Q: What does DFT-PBE give for LuAuO2 (R-3m)?
A: The theoretical band gap is 2.3 eV.

Q: What does DFT-r2SCAN give for RbAuF4 (P4/mbm)?
A: The theoretical band gap is 3.0 eV.

Experiment gives B2O3 (P3121) a band gap of 9.0 eV (α, hexagonal).
Q: What does DFT-PBE give for alpha-B2O3?
A: The theoretical band gap is 6.3 eV.

Q: What does DFT-HSE06 give for CsRbLiI3 (Cmcm)?
A: The theoretical band gap is 4.7 eV.

Task: estimate the DFT-HSE06 result for Li2AgBi (F-43m).
Answer: theoretical band gap 0.0 eV

Q: What does DFT-r2SCAN give for Li2TcF6 (P-31m)?
A: The theoretical band gap is 2.9 eV.

Q: What does DFT-HSE06 give for PbBrCl (Pnma)?
A: The theoretical band gap is 4.3 eV.

Q: What does DFT-r2SCAN give for Li2NiZrO4 (I-4m2)?
A: The theoretical band gap is 2.8 eV.

In experiments on BaHgSe2 (Pmc21), the band gap is 1.56 eV (optical diffuse reflectance spectroscopy).
Q: What does DFT-HSE06 give for BaHgSe2 (I4/mcm)?
A: The theoretical band gap is 2.4 eV.

In the lab, KMgBi (P4/nmm) shows a band gap of 0.02 eV (single crystal, 5.2 K, scanning tunnelling spectroscopy).
Task: estimate the DFT-r2SCAN result for KMgBi (P4/nmm).
Answer: theoretical band gap 1.0 eV

Q: What does DFT-r2SCAN give for ZrNi4Zn (F-43m)?
A: The theoretical band gap is 0.0 eV.

Task: estimate the DFT-HSE06 result for Cu2Si2O5 (P-1).
Answer: theoretical band gap 3.8 eV